Calculated properties

At the r2SCAN level, Ca5CdO6 (P2/m) shows an average volume per atom of 13.7 Å^3/atom.

According to PET-OMat-S+D3(BJ) (machine-learned potential), a neutral Sb-on-Ga antisite (site 5 of 5) in InGa5As5Sb (P3m1) (36-atom cell, from the pure elements) has an E_f of 1.87 eV.

According to PBE+D3(BJ), HgZnS2 (P3m1) has a calculated widest gap in the density of states around E_F of 0.303 eV and a calculated energy gap between occupied and unoccupied states of 0.303 eV.

According to MACE-MPA-0 (machine-learned potential), magnesium metasilicate (C2/m) has a Debye temperature from elastic wave velocities of 637.5 K. Experimentally, MgSiO3 (Pbca) has a Debye temperature of 732 K (single crystal, from elastic constants, mean sound speed from measured single-crystal elastic constants).

At the PBE level, a (0001)-oriented hcp ruthenium surface (8.6 Å film) shows a calculated electronic band gap of 0.00 eV. As measured, bulk Ru (P63/mmc) has a band gap of 0 eV (a metal, no gap).

At the HSE06@PBE level, a (100)-oriented HfSnO4 surface (P-42_1m) (9.7 Å film) shows a calculated electronic band gap of 4.00 eV.

According to PET-OMat-S (machine-learned potential), a neutral In vacancy (site 1 of 6) in In6PAs5 (P3m1) (36-atom cell, from the pure elements) has an E_f of 3.08 eV.

At the LDA level, a (001)-oriented Ni3Sn2Sb2 surface (C2/m) (15.1 Å film) shows a density of states within about 0.2 eV of the Fermi energy of 0.448 states/eV per atom.

At the PBE level, a (110)-oriented KHg2 surface (Imma) (6.7 Å film) shows a mean nearest-neighbour (NN) spacing of 3.313 angstrom, a vertical distance between the film's topmost and bottommost nuclei of 6.099 angstrom and a minimum interatomic distance of 3.144 angstrom.

According to AM05, a (001) thin film of iron diantimonide (about 8 Å thick, with Ni for the outermost Fe) has a workfunction of 4.29 eV.

According to PET-OMAD-S (machine-learned potential), Ge3Sn2SiN8 (R-3m) has an average volume per atom of 10.7 Å^3/atom.

According to LDA, the (001) surface of beta-Sn (I41/amd) (8.7 Å film) (remark: doubtful) has a density of states within about 0.2 eV of the Fermi energy of 0.499 states/eV per atom.